First-principles data

| Crystal | Space group | System | Functional | Remark | Result | observed |
|---|---|---|---|---|---|---|
| W2MoSi6 (100) surface | Fmmm | 4.6-Å-thick slab | SevenNet-0 (machine-learned potential) | - | surface energy 1.37 J/m2 | - |
| InGaPSb | P3m1 | - | DFT-PBEsol | - | cell parameter a 4.199 Å; lattice constant c 7.066 Å | - |
| chalcopyrite lithium selenogallate (110) surface | - | 10.4-Å-thick slab | vdW-DF2 | - | theoretical smallest direct gap 2.326 eV | bulk LiGaSe2 (I-42d): band gap 3.3 eV (powder, diffuse reflectance) |
| TiNbGe2Si2 (100) surface | C2 | 8.5-Å-thick slab | DFT-PBEsol | - | surface energy 1.92 J/m2 | - |
| L10 NiCu (110) surface | - | 8.7-Å-thick slab | DFT-PBEsol | - | avg. NN distance r_NN 2.440 Å; slab thickness between the outermost nuclei 6.981 Å; shortest interatomic distance 2.413 Å | - |
| VW3Ge2Si6 (100) surface | C2/m | 7.9-Å-thick slab | DFT-PBE | - | near-Fermi-level density of states (DOS, window half-width ≈ 0.2 eV) 0.627 states/eV per atom | - |
| HfTaSe4 | P2/m | sheet, 1 layer | rev-vdW-DF2 | - | near-Fermi-level density of states (DOS, window half-width ≈ 0.2 eV) 0.371 states/eV per atom | - |
| Ge3Si3N8 | R-3m | neutral N vacancy (next to 3 Ge and 1 Si), 28-atom cell, from the pure elements | BLYP | - | energy of formation 2.94 eV | - |
| GdCo4Ni | Cmmm | - | DFT-PBEsol | - | near-Fermi-level density of states (DOS, window half-width ≈ 0.4 eV) 1.364 states/eV per atom; spin polarization near the Fermi level -59.97 %; maximum atom-resolved spin moment 6.785 Bohr magnetons; ΔH_mix relative to GdNi5 (P6/mmm) and GdCo5 (P6/mmm) 4.674 meV/atom | - |
| alpha-titanium(III) bromide | - | free-standing 2D crystal, 1 ML | PBE+D3(BJ) | - | ΔE_f -1.38 eV atom⁻¹ | - |
| GeBiSbTe4 | R3m | sheet, 2 layers | rev-vdW-DF2 | - | avg. NN distance r_NN 3.007 Å; height difference Δz between the highest and lowest atoms 25.12 Å; average spacing between neighboring layers 13.95 Å | - |
| trimagnesium diantimonide | P-3m1 | neutral V(Mg) (7-fold site), 45-atom simulation cell, -1.5% equibiaxial strain parallel to (0001) | DFT-PBEsol | - | mean outward relaxation of the nearest neighbours around the defect -0.151 Å; maximum change in position of a host atom 0.343 Å | - |
| CuAu-ordered AlGaAs2 | P-4m2 | neutral As vacancy, 32-atom cell | DFT-PBE | doubtful | total magnetization of the cell 0.319 Bohr magnetons; maximum atom-resolved spin moment 0.030 Bohr magnetons | - |
| ordered Al0.5In0.5N | Pmc2_1 | - | r²SCAN+D3(BJ) | doubtful: it includes the strain energy of another functional's geometry | ΔH_mix relative to InN (P63mc) and AlN (P63mc) 39.51 meV/atom | - |
| tantalum(III) nitride | - | (11-20)-oriented slab, thickness of about 10 Å, with substitution of the outermost Ta by V | DFT-HSE06 | - | net magnetic moment μ 0.29 μB/atom | - |
| HfZrS2Se2 | P3m1 | As substituting for S (next to 3 Hf), 1 in 8 | PBE+D3(BJ) | doubtful | total magnetization of the cell 0.311 Bohr magnetons; maximum atom-resolved spin moment 0.061 Bohr magnetons | - |
| MgAl | - | (11-20)-oriented slab, film thickness ~9 Å, {110}-oriented with respect to the parent cubic axes | DFT-PBE | - | near-Fermi-level density of states (DOS, window half-width ≈ 0.2 eV) 0.413 states/eV per atom | - |
| HfSnO4 | Cmmm | biaxial ε_∥ = -0.8% on (010) ≡ {110}_tet | DFT-PBEsol | - | cell parameter a 6.720 Å; unit cell dimension b 6.857 Å; lattice constant c 3.169 Å | - |
| BaSrZr2O6 | I-42m | - | DFT-r2SCAN | - | ΔE_f -3.58 eV atom⁻¹ | - |
| LiMnAs | P4/nmm | - | DFT-PBEsol | not the ground state | ΔE_f -0.30 eV atom⁻¹ | - |
| B2AsSb | R3m | neutral V(As), simulation box of 28 atoms | DFT-r2SCAN | doubtful | theoretical widest gap in the density of states around E_F 0.314 eV | - |
| WMo2 | Fmmm | (010) surface, 4.5 Å film | DFT-PBE | - | surface energy 2.81 J/m2 | - |
| monoclinic GaAlO3 | C2/m | (001) surface, 22.2 Å film | HSE06@PBE | - | ionization potential 8.01 eV | - |
| CsSrBr3 | Pnma | (100) surface, 12.6 Å film | DFT-PBEsol | - | surface energy 0.22 J/m2 | - |
| ThAl2 | Fd-3m | Ni(Al), substitution level 1/16 | DFT (LDA) | - | near-Fermi-level density of states (DOS, window half-width ≈ 0.4 eV) 0.866 states/eV per atom | - |
| Zn3SSe2 | Cmc21 | (100) surface, 17.6 Å film | DFT (LDA) | - | ionization potential 5.99 eV | - |
| BeGa2Ti3 | P-3m1 | - | MACE-MPA-0 (machine-learned potential) | - | ΔE_f -0.27 eV atom⁻¹ | - |
| ordered PbSe0.25Te0.75 | R-3m | neutral Se(Te) (site 2 of 2), 32 atoms per supercell, pure elements as reference | PET-OMAD-S (machine-learned potential) | - | energy of formation -0.26 eV | - |
| Hg2MgS2Se (100) surface | I-4m2 | 4.2-Å-thick slab | PW91 | - | ionization potential 5.60 eV | - |
| Sr3Si6N2O12 | P-3 | - | DFT-r2SCAN | - | hole eff. mass (directional harmonic avg.) 2.156 m_e | - |
| Ti2SiGe | Pmn21 | (100) surface, 9.2 Å film | rSCAN | - | WF 4.00 eV | - |
| ordered W0.375Mo0.625 | Pmmm | - | PET-OMAD-S (machine-learned potential) | - | bulk modulus B_0 273 GPa | - |